Formula & Symmetry & System & observed & Functional & Remark & Cell volume per atom [Å³/atom] \\
\hline
Au3PSe4 & No. 31 & - & - & GGA-PBEsol & - & 23.2 \\
Pd2MnSc & No. 123 & - & - & DFT-LDA & - & 14.8 \\
Cu3Cr & No. 139 & - & - & GGA-PBEsol & not the ground state & 12.1 \\
PbNiK2O4 & No. 10 & AFM, alternating (100) planes & - & r²SCAN & - & 14.0 \\
Cr2Ni2C & R-3m & - & - & GGA-PBEsol & - & 10.0 \\
ordered W0.25Mo0.75S0.5Se1.5 & No. 156 & - & - & GFN1-xTB (tight binding) & doubtful: it relaxed to a cell whose proportions differ from the given one's by over 8% & 19.1 \\
Pt2TiNbS8 & No. 12 & - & - & r2SCAN+rVV10 & - & 19.4 \\
GaMnGe & No. 129 & (001) biaxial strain, ε = -1% & - & SevenNet-l3i5 (machine-learned potential) & - & 15.1 \\
InGa7Se7S & P3m1 & at 6 GPa & - & PET-OMat-S+D3(BJ) (machine-learned potential) & - & 21.7 \\
LuLa5Sb6 & No. 12 & - & - & GGA-PBEsol & - & 32.5 \\
Co3Ga2SnGe & C2/c & spins ferromagnetic & - & GGA-PBEsol & - & 13.8 \\
SnZr3TaO10 & No. 160 & - & - & GGA-PBEsol & - & 11.0 \\
I2Br & C2 & +0.5% uniaxial strain along [100] & - & rev-vdW-DF2 & - & 39.2 \\
Al8PtCoMo2 & No. 146 & - & - & GGA-PBEsol & - & 14.6 \\
NiV2MoO6 & R3 & - & - & MACE-MPA-0 (machine-learned potential) & not the ground state; doubtful: it relaxed to a cell whose proportions differ from the given one's by over 8% & 11.0 \\
hcp Ru & P63/mmc & -1.5% uniaxial strain along [11-20] & unstrained Ru (P63/mmc): volume = 13.57 Å³/atom (diffraction) & DFT-LDA & - & 12.9 \\